Computed values

optB88-vdW gives LaPtBiO6 in P312 a calculated energy band gap of 1.2 eV. MACE-MPA-0 (machine-learned potential) predicts that YMo2B6 (yttrium molybdenum boride) in P6/mmm, no. 191 has an E_form of -0.4 eV per atom. PET-OMat-S (machine-learned potential) gives LiSrP (lithium strontium phosphide) in P-6m2, no. 187 a V/N of 23 Å^3/atom. DFT-PBEsol predicts that ordered ZnS0.2Se0.4Te0.4 in R3m, no. 160 (remark: doubtful) has a phonon thermal conductivity along the c-axis at 300 K of 6.341 W/(m·K). hybrid DFT (HSE06) gives VCrB2 in Amm2 (at 10 GPa) a V/N of 8 Å^3/atom. DFT-PBEsol gives Hf3VC4 in I4/mmm an E_form of -0.8 eV per atom. hybrid DFT (HSE06) predicts that LiCsSO4 in F-43m, no. 216 (using the CsLiSeO4 cell parameters) has a calculated energy band gap of 6.6 eV. MACE-MPA-0 (machine-learned potential) predicts that Al2MoVN4 in P3m1 has an E_form of -0.8 eV per atom. DFT-PBEsol predicts that Y2MoO2 (yttrium molybdenum oxide) in I4/mmm, no. 139 (remark: not the ground state) has a V/N of 18 Å^3/atom. hybrid DFT (HSE06) gives GaPO4 in I-4 (+1.5% uniaxial strain along [110]) a calculated direct band gap of 7.007 eV, a ΔE vs. the undeformed cell of 0.156 meV per atom and a uniaxial stress (tension positive) of 0.556 GPa. In experiments on unstrained GaPO4 (P3121), the band gap is 7.1 eV. DFT (r2SCAN) predicts that Sn3Si5GeC3 in Cm, no. 8 (biaxially strained by +3% in the (001) plane, cell otherwise fixed) has a frequency of the lowest Γ-point optical mode (negative values denote imaginary frequencies) of 103.4 1/cm. PET-OMat-S (machine-learned potential) predicts that MgPb2SnS4 (magnesium lead tin sulfide) in P2/m, no. 10 (remark: without LO-TO splitting) has a highest-frequency Γ mode without LO–TO splitting of 241 1/cm. r²SCAN+D4 gives Rb2SeCl4I2 in I4/m a frequency of the lowest Γ-point optical mode (negative values denote imaginary frequencies) of 16.71 1/cm, an ε∞ (isotropic average) of 4.233, an orientationally averaged refractive index in the long-wavelength limit of 2.057 and a ne − no of 0.379. MACE-MPA-0 (machine-learned potential) gives GeSi5 in Imm2, no. 44 (+3% [001] uniaxial strain, lateral dimensions fixed) a ΔE vs. the undeformed cell of 7.260 meV per atom and a uniaxial stress (tension positive) of 3.732 GPa. r²SCAN+rVV10 gives ScPdSn in F-43m a V/N of 21 Å^3/atom. hybrid DFT (HSE06) gives Heusler AlRu2Nb (biaxially strained by +1.5% in the (001) plane, cell otherwise fixed) (remark: doubtful) a calculated energy band gap of 0.3 eV. DFT-PBEsol predicts that Sn6STe5 in P-3m1, no. 164 (using the Pb6STe5 cell parameters) has a calculated energy band gap of 0.0 eV. DFT (r2SCAN) predicts that Hg4Se3Te in Cm has a V/N of 31 Å^3/atom. DFT-PBEsol gives Ta6AgSn in Pm-3 an E_form of 0.1 eV per atom. SevenNet-0 (machine-learned potential) gives Zn2ZrO4 (zinc zirconium oxide) in Imma, no. 74 a modulus of rigidity (Hill average) of 45.90 GPa, an E_Hill of 123.9 GPa, a Hill-averaged Poisson ratio of 0.350, a polycrystalline longitudinal sound velocity of 6.016 km/s, a speed of sound (shear waves, polycrystal) of 2.889 km/s and a θD from elastic constants of 418.5 K. DFT (LDA) predicts that intermetallic NiPtPd8Bi2 in C2/m, no. 12 has a density of states within about 0.4 eV of the Fermi energy of 0.916 states/eV per atom. rVV10 predicts that GaTaOCl4 in C2, no. 5 has a CBM effective mass of 1.04 m0. PBE0 gives Al4GaN2As3 in I-4m2, no. 119 a V/N of 17 Å^3/atom. DFT-PBEsol gives intermetallic Y2Co2Cu in Immm, no. 71 a density of states within about 0.2 eV of the Fermi energy of 0.896 states/eV per atom, a spin polarization around the Fermi energy of -12.56 %, a modulus of rigidity (Hill average) of 36.29 GPa, an E_Hill of 97.70 GPa, a largest single-site spin moment (m_max) of 0.236 Bohr magnetons and a Hill-averaged Poisson ratio of 0.346. DFT-PBEsol gives LaHTeSe in Pm, no. 6 an E_form of -1.0 eV per atom. DFT-PBEsol gives ordered CsNa0.75Li0.25Se in I-42m, no. 121 a bulk elastic modulus of 20 GPa. hybrid DFT (HSE06) gives ordered Nb0.5Ta0.5B in Pmc21, no. 26 a calculated energy band gap of 0.0 eV. MACE-MPA-0 (machine-learned potential) gives ordered Na0.5Li1.5Se in P-4m2, no. 115 a bulk elastic modulus of 31 GPa. hybrid DFT (HSE06) predicts that Pb3SnSSe3 in R3m, no. 160 (remark: doubtful) has a CBM effective mass of 0.12 m0. DFT (LDA) gives ordered AlAs0.5Sb0.5 in R-3m, no. 166 a density of states within about 0.2 eV of the Fermi energy of 0.374 states/eV per atom and a Fermi velocity averaged over the Fermi surface of 8.503 10⁵ m/s. DFT (r2SCAN) predicts that intermetallic Sc6Ir3Cu2Ag in Immm, no. 71 has a crystal density of 8.732 g/cm³, a mean NN distance of 2.777 Å, a lattice parameter a of 4.598 Å, a b-axis length of 6.490 Å, a c-axis lattice parameter of 13.78 Å and a mean separation ⟨d⟩ between copper and its 8 closest neighbors of 2.795 Å. DFT-PBEsol predicts that RbCdIrI4Cl2 in C2 has an E_form of -0.9 eV per atom.